DFT results

We ran r2SCAN on silver thiocyanate [C2/c] (remark: without LO-TO splitting) and found that its highest zone-center phonon frequency is 2183 cm⁻¹. Measurements on it find a highest zone-centre phonon of 2150 cm⁻¹ (powder, Raman).
When Li2CaC [Fm-3m] is calculated with r2SCAN, the density is 2.29 g/cm³, the energy above competing phases is 597 meV/atom and the cohesive energy is 2.74 eV/atom.
We ran DD-r²SCANH with spin-orbit coupling on Cs2AgBiCl6 double perovskite [Fm-3m] and found that its excess of the least direct gap over the band gap by DD-r2SCANH is 0.50 eV.
When RhScSn [Pnma] is calculated with PBE, the net magnetic moment is 0.0 μB per atom.
When Cl3LiRa [P4/mbm] is calculated with time-dependent LDA, the main peak of electron energy loss by TDDFT is 22.7 eV.
We ran HSE06 on O12WY6 [R-3] and found that its theoretical band gap is 4.5 eV.
We ran PBEsol on InNaSe2 [I-42d] and found that its theoretical least direct gap is 1.40 eV.
When Mg3Hg2 [P4/mbm] is calculated with r2SCAN, the width of the hyperbolic range of photon energy is 0.00 eV, the chroma C* is 3, the lightness L* is 90, the redness a* is 3, the yellowness b* is -2 and the least plasma energy over polarisations is 6.99 eV.
We ran optB86b-vdW on Ba2CuO2Br [R-3m] and found that its formation energy is -2.2 eV per atom.
When Bi6I3Ni2 [Imm2] is calculated with r²SCAN+rVV10, from the Fermi surface, the mean plasma frequency is 2.38 eV.
We ran PBEsol, quasi-harmonic to first order on rock salt scandium bismuthide [Fm-3m] and found that its mean linear thermal expansion from 300 to 1000 K by PBEsol is 12.3 10⁻⁶/K, its mean linear thermal expansion at 300 K by PBEsol is 11.9 10⁻⁶/K and its mean Grüneisen parameter at 300 K by PBEsol is 1.49.
When BaCINO [Pnma] is calculated with HSE06, the theoretical band gap is 5.6 eV.